Within DFT-r2SCAN, PdPtZn10 (space group C2/m) is found to have a lattice constant a of 7.718 Å, a lattice constant b of 7.409 Å, a lattice constant c of 6.151 Å, a density of 9.498 g/cm³, a mean distance to the nearest neighbour of 2.674 Å and a β of the conventional cell of 108.2 °.

Na2LiNbS4 (space group P-42m) was studied in PET-OMat-S (machine-learned potential), where its shear modulus (Hill average) equals 4.32 GPa, its Young's modulus (Hill average) equals 11.29 GPa, its elastic constant C11 equals 25.59 GPa, its elastic constant C12 equals 2.24 GPa, its elastic constant C13 equals 1.99 GPa and its elastic constant C33 equals 24.77 GPa.

HfZr2MoN4 (space group P3m1) was studied in N12, where its formation energy equals -1.19 eV per atom.

Nb5In3 (space group Cmmm) was studied in DFT-HSE06 (remark: without LO-TO splitting), where its highest zone-center phonon equals 248 cm⁻¹.

Within PET-OMat-S (machine-learned potential), Zr4PdAu (space group P4/mmm) is found to have a formation energy of -0.46 eV per atom.

magnesium orthogermanate (space group Imma) was studied in r2SCAN+D3(BJ), where its volume equals 10.1 Å³ per atom. Experimentally, Mg2GeO4 (Fd-3m) has a volume of 10.01 Å³/atom (diffraction).

Within DFT-r2SCAN, MoPd (space group Pmma) (remark: without LO-TO splitting) is found to have a highest zone-center phonon of 217 cm⁻¹.

Within DFT-PBEsol, SnGe5Si2 (space group Pmm2) is found to have a lowest optical phonon at the zone centre (negative if imaginary) of 64.26 cm⁻¹.

Within HISS, BeCuAgGeSe4 (space group I-4) is found to have a calculated band gap of 1.33 eV.

pyrite-type SiN2 (-2.4% biaxial strain in the (001) plane) was studied in DFT-r2SCAN, where its volume equals 7.0 Å³ per atom.

Within PET-OMat-S+D3(BJ) (machine-learned potential), AlGeTe (space group R-3m) (remark: without LO-TO splitting) is found to have a highest zone-center phonon of 396 cm⁻¹.

Within DFT-PBEsol, Sr4B2O6BrCl (space group P3m1) (on the lattice of Ba4B2O6BrCl) is found to have a static dielectric constant of 15.3.

Within SevenNet-0 (machine-learned potential), CsCaCO3F (space group P-6m2) is found to have a volume of 16.8 Å³ per atom. In experiments on CsCaCO3F (P-62m), the volume is 16.19 Å³/atom (293 K, diffraction).

WMoSi2C4 (space group P3m1) was studied in PET-OMat-S (machine-learned potential), where its lowest optical phonon at the zone centre (negative if imaginary) equals 53.85 cm⁻¹.

vanadium monoxide (space group P4/nmm) (+1.5% shear strain between [100] and [001]) was studied in DFT-HSE06, where its calculated band gap equals 0.00 eV.

Within AM05, silver aluminum telluride (space group I-42d) (-1.6% biaxial strain in the (110) plane) is found to have a volume of 29.7 Å³ per atom. Experiment gives unstrained AgAlTe2 (I-42d) a volume of 29.31 Å³/atom (diffraction).